PBEsol run on Cs3 Fr1 H4 O4 [P1, No. 1] finished: volume per atom = 17.8 A^3/atom
r2SCAN run on Ni5In3Sn2 [Cmcm] finished: volume per atom = 15.9 A^3/atom
PET-MAD-S 1.6+D3(BJ) (machine-learned potential) run on Sc2AlInSe6 [Cm] finished: volume per atom = 24.2 A^3/atom
r2SCAN run on Br2 Cl4 Rb2 Sn1 [I4/mmm, No. 139] finished: volume per atom = 31.2 A^3/atom
HSE06 run on As2 Fe1 P2 Ru3 Y2 [C2, No. 5] finished: volume per atom = 15.8 A^3/atom
HSE06 run on Ag6 Mg7 Rh2 Sc1 [I4mm, No. 107] finished: volume per atom = 17.7 A^3/atom
r2SCAN run on RhCo3Pt [R3m] finished: volume per atom = 12.6 A^3/atom
GFN1-xTB (tight binding) run on As2 In3 P1 [Pm, No. 6] finished: volume per atom = 27.5 A^3/atom
PBEsol run on Mg5In [Amm2] finished: volume per atom = 22.3 A^3/atom
PBEsol run on Al1 Ba12 Zn2 [I4/m, No. 87] finished: volume per atom = 46.7 A^3/atom
MS0 run on Au1 Sb1 Te1 [C2/m, No. 12] finished: volume per atom = 25.3 A^3/atom
r2SCAN+SOC run on Ag1 Bi2 Pt1 [P-3m1, No. 164] finished: volume per atom = 24.6 A^3/atom
PBEsol run on LiHg2GaTe4 [I-42m] finished: volume per atom = 31.9 A^3/atom
r2SCAN run on BeP2 [P21/c] finished: volume per atom = 16.3 A^3/atom
CHGNet 0.3.0 (machine-learned potential) run on Mn1 Na1 O4 Rb2 [P2_1/m, No. 11] finished: volume per atom = 18.4 A^3/atom [experiment: volume 17.55 Å³/atom (293 K, diffraction)]
r2SCAN run on CdZn4S3Se2 [I-4m2] finished: volume per atom = 21.8 A^3/atom
PBEsol run on Al1 Co2 Ir1 [P4/mmm, No. 123] finished: volume per atom = 11.8 A^3/atom
PBEsol run on Al5 Ba1 Pd2 [Immm, No. 71] finished: volume per atom = 19.4 A^3/atom
PBEsol run on Ge1 Sc2 Te4 [I-4m2, No. 119] finished: volume per atom = 27.8 A^3/atom
PBEsol run on B4 Co1 Ni2 Pt1 [Pm, No. 6] finished: volume per atom = 8.5 A^3/atom
r2SCAN run on Cs2Pb2IBr5 [Cm] finished: volume per atom = 40.4 A^3/atom
PBEsol run on Cl6 Cs2 Mn1 Tl1 [Fm-3m, No. 225] finished: volume per atom = 29.5 A^3/atom
HSE06 run on ordered Mg0.25Cd0.5Zn0.25Se [P3m1, No. 156] finished: volume per atom = 26.9 A^3/atom
PBEsol run on Al1 Sb1 Te1 Zn1 [Cm, No. 8] finished: volume per atom = 28.7 A^3/atom
PBEsol run on Cu2 La1 P2 [I4/mmm, No. 139] finished: volume per atom = 16.3 A^3/atom
r2SCAN run on Ni2AuAg3Pd6In3 [Cm] finished: volume per atom = 16.7 A^3/atom
PBEsol run on K4 Ni1 Pd1 Te4 [C2/m, No. 12] finished: volume per atom = 31.1 A^3/atom
r2SCAN run on LaFeSi3 [I4mm] finished: volume per atom = 17.0 A^3/atom
r2SCAN+D3(BJ) run on Al1 Ca2 Nb1 O6 [P2_1/c, No. 14] finished: volume per atom = 11.0 A^3/atom
r2SCAN run on Mn1 Nb2 Si2 [P4/mbm, No. 127] (remark: not the ground state) finished: volume per atom = 15.0 A^3/atom
r2SCAN run on Mg4 O16 Te1 W3 [C2, No. 5] finished: volume per atom = 10.9 A^3/atom
PBEsol run on Mn1 Pd3 Pt4 [I4/mmm, No. 139] finished: volume per atom = 14.6 A^3/atom